Simulation summary

Crystal	Space group	Theory	Remark	Maximum zone-center phonon frequency (no LO-TO splitting) [cm⁻¹]	observed
parascandolaite (MgKF3)	-	r2SCANh	without LO-TO splitting	478	highest zone-centre phonon = 456.7 cm⁻¹ (single crystal, infrared reflectivity at room temperature)
alpha-W2LuKO8	-	AM05	without LO-TO splitting	927	-
double perovskite Ba2MgWO6	Fm-3m	PBE0	without LO-TO splitting	833	highest zone-centre phonon = 817 cm⁻¹ (ordered perovskite, nu1 mode of WO6 octahedron, Raman)
covellite CuS	-	vdW-DF-cx	without LO-TO splitting	438	CuS (hexagonal, P63/mmc): highest zone-centre phonon = 474 cm⁻¹ (film, Raman spectroscopy)
epsilon-FeSi	P213	DFT (PBE)	without LO-TO splitting	463	highest zone-centre phonon = 436 cm⁻¹ (cubic B20, Raman scattering)
rock-salt MnO	-	vdW-DF-cx	without LO-TO splitting	282	highest zone-centre phonon = 292 cm⁻¹ (antiferromagnetic, rhombohedrally distorted rocksalt, single crystal, 5 K, far-infrared reflectivity)
InSb	-	r2SCAN+rVV10	without LO-TO splitting	178	highest zone-centre phonon = 180 cm⁻¹ (zinc blende, Raman spectroscopy)
α-CsCl	-	vdW-DF2	without LO-TO splitting	93	CsCl (Pm-3m): highest zone-centre phonon = 101 cm⁻¹ (film, far-infrared transmission)
scheelite-type MoBaO4	-	r2SCAN0	without LO-TO splitting	956	highest zone-centre phonon = 892 cm⁻¹ (spontaneous Raman)
TiS3	P2_1/m, #11	OFR2	without LO-TO splitting	547	highest zone-centre phonon = 559 cm⁻¹ (type B, Ag diatomic stretching mode, Raman scattering)
B1 KBr	-	rev-vdW-DF2	without LO-TO splitting	119	KBr (Fm-3m): highest zone-centre phonon = 115 cm⁻¹ (film, far-infrared transmission)
AlB2-type MgB2	P6/mmm	DFT (PBE)	without LO-TO splitting	686	-